SrMnRhGe2 (I-4m2)
functional: DFT-r2SCAN
density of electronic states g(E) within roughly 0.2 eV on either side of the Fermi level: 0.436 states/eV per atom
spin polarisation in the vicinity of the Fermi level: 31.62 %
maximum local spin moment: 3.342 μ_B

Zr6Al2P (P-62m)
functional: DFT-r2SCAN
density of electronic states g(E) within roughly 0.4 eV on either side of the Fermi level: 0.918 states/eV per atom

LaRu$_{4}$B$_{4}$ (P4$_{2}$/n, No. 86), Ca-on-La substitution (Ca$_{\mathrm{La}}$), 1 out of 4
functional: r2SCAN+SOC
remark: doubtful: it includes the strain energy of another functional's geometry
substitutional energy: 1.10 eV

Zr$_{2}$Ag$_{3}$ (I4/mmm, No. 139), (110) face, slab thickness = 7.1 Å
functional: HSE03
calculated band gap: 0.00 eV

YRhZn$_{3}$Cd (R3m, No. 160)
functional: SOGGA
Voigt–Reuss–Hill shear modulus: 60.64 GPa
E$_{VRH}$: 154.2 GPa
ω$_{max}$(Γ) of the simulation cell: 304.6 cm⁻¹
ΔE$_{mix}$ vs. F-43m YRhZn$_{4}$ and F-43m YRhCd$_{4}$: 32.34 meV atom⁻¹
VRH Poisson's ratio: 0.271
polycrystalline P-wave velocity: 4.751 km/s

CoAlSi (P2$_{1}$/m, No. 11), neutral Co-on-Si antisite (Co$_{\mathrm{Si}}$), 36-atom supercell, referenced to the pure elements
functional: DFT-r2SCAN
energy of formation: 1.27 eV

Tl$_{2}$PdCl$_{3}$Br (Amm2, No. 38), Cd-on-Tl substitution (Cd$_{\mathrm{Tl}}$), 1 out of 8
functional: DFT-r2SCAN
lattice parameter a: 4.185 Å
b lattice parameter: 10.63 Å
cell length c: 9.663 Å
average nearest-neighbor distance at the 8-coordinate dopant site: 2.942 Å
ΔV/V (per-atom volumes): -3.596 %

Ti$_{3}$In$_{3}$Al$_{2}$ (P-62m, No. 189), (10-10) face, slab thickness = 19.2 Å
functional: DFT-r2SCAN
nearest-neighbor distance averaged over all atoms: 2.777 Å
geometric slab thickness excluding atomic radii: 17.58 Å
smallest interatomic separation: 2.653 Å

B20 NiSi (P213), Ti substituting for Si, 1 in 16
functional: HSEsol
density of electronic states g(E) within roughly 0.4 eV on either side of the Fermi level: 0.285 states/eV per atom

RuIr2 (Immm)
functional: DFT-PBEsol
volume: 13.8 Å^3/atom

B2 CoGa, Re-on-Co substitution (Re$_{\mathrm{Co}}$), 1 out of 16
functional: DFT-PBEsol
substitutional energy: 1.40 eV

RbHoS$_{2}$ (R-3m, No. 166), (11-20) face, slab thickness = 4.0 Å
functional: DFT-PBEsol
remark: not the ground state
electron affinity (EA): 4.19 eV

K4OBr2 (I4/mmm)
functional: DFT (LDA)
volume: 28.5 Å^3/atom
experiment: volume = 31.25 Å³/atom (diffraction)

HfTi5In6 (Immm), (001) surface, 6.3 Å film
functional: DFT-PBEsol
surface energy: 1.44 J/m^2

LiMnF$_{4}$ (P2$_{1}$/c, No. 14)
functional: HISS
maximum local spin moment: 3.465 μ_B

Ni$_{6}$GeTe$_{2}$ (I4mm, No. 107)
functional: DFT-r2SCAN
lowest zone-center optical phonon frequency (negative if imaginary): 74.84 cm⁻¹

Cu$_{2}$MoSe$_{4}$ (I-42m, No. 121), sheet, 1L
functional: r2SCAN+rVV10
nearest-neighbor distance averaged over all atoms: 2.372 Å
thickness between the outermost atoms: 2.804 Å
lattice parameter a: 5.503 Å

Au$_{6}$Cu$_{5}$ (Immm, No. 71), (001) face, slab thickness = 11.8 Å
functional: DFT-HSE06
density of electronic states g(E) within roughly 0.2 eV on either side of the Fermi level: 0.228 states/eV per atom

Si$_{11}$C (Pmm2, No. 25), Bi-on-Si substitution (Bi$_{\mathrm{Si}}$) (site 5 of 7), 1 out of 44
functional: DFT-PBEsol
substitutional energy: 1.44 eV

K$_{2}$HF (P4/mmm, No. 123), Sr-on-K substitution (Sr$_{\mathrm{K}}$) (next to 4 F and 2 H), 1 out of 16
functional: DFT-HSE06
remark: doubtful: it includes the strain energy of another functional's geometry
substitutional energy: 1.09 eV

SrRhF$_{6}$ (R-3m, No. 166), neutral H interstitial defect (H$_{\mathrm{i}}$), 24-atom supercell
functional: HISS
net spin magnetisation per cell: 2 μ_B
maximum local spin moment: 0.720 μ_B

ScIn$_{2}$S$_{4}$ (Imma, No. 74), Sn-on-In substitution (Sn$_{\mathrm{In}}$) (4-fold site), 1 out of 8
functional: AM05
substitutional energy: 0.27 eV

CaNiAsN (P4/nmm)
functional: v2-sregTM
density of electronic states g(E) within roughly 0.4 eV on either side of the Fermi level: 0.374 states/eV per atom

TiSnS4 (P21/c), (001) surface, 6.1 Å film
functional: DFT-r2SCAN
remark: doubtful: the cells may differ in a second way, such as a distortion that only some of them made, so their differences needn't come from the stated change
electron affinity (EA): 4.42 eV

Hf$_{3}$Ti$_{2}$C$_{2}$N$_{3}$ (Imm2, No. 44)
functional: DFT-PBEsol
remark: without LO-TO splitting
highest phonon wavenumber at q = 0 (without LO–TO splitting): 661 cm⁻¹

BaPtIn$_{3}$ (P4/nmm, No. 129), neutral native In interstitial (In$_{\mathrm{i}}$), 30-atom supercell
functional: DFT-r2SCAN
density of electronic states g(E) within roughly 0.4 eV on either side of the Fermi level: 0.446 states/eV per atom

Be$_{2}$SnGeP$_{4}$ (I-4, No. 82), (100) face, slab thickness = 7.9 Å
functional: vdW-DF2
remark: doubtful: it includes the strain energy of another functional's geometry
surface energy: 0.89 J/m^2

TaTi$_{2}$WMo$_{2}$ (P4/mmm, No. 123)
functional: DFT-r2SCAN
lattice parameter a: 3.190 Å
cell length c: 9.480 Å
density: 11.23 g/cm³
nearest-neighbor distance averaged over all atoms: 2.749 Å
avg. distance from W to its 8 NNs: 2.748 Å
avg. distance from Ti to its 8 NNs: 2.747 Å

cupric oxide (P4$_{2}$/mmc, No. 131)
functional: DFT-PBEsol
B$_{0}$: 164 GPa

Ga$_{8}$TeSe$_{3}$S$_{4}$ (P1, No. 1), P-on-Se substitution (P$_{\mathrm{Se}}$) (site 2 of 3), 1 out of 6
functional: HSE06+D3(BJ)
calculated largest E$_{g}$ near the Fermi energy: 1.500 eV
calculated HOMO-LUMO energy gap ΔE$_{HL}$: 0.000 eV

PtIn$_{2}$ (I4/mcm, No. 140), (101) face, slab thickness = 10.6 Å
functional: r2SCAN+SOC
surface energy: 0.81 J/m^2

MgPd$_{2}$Cu (I4/mmm, No. 139), Cd-on-Pd substitution (Cd$_{\mathrm{Pd}}$) (site 1 of 2), 1 out of 16
functional: BEEF-vdW
density of electronic states g(E) within roughly 0.4 eV on either side of the Fermi level: 0.272 states/eV per atom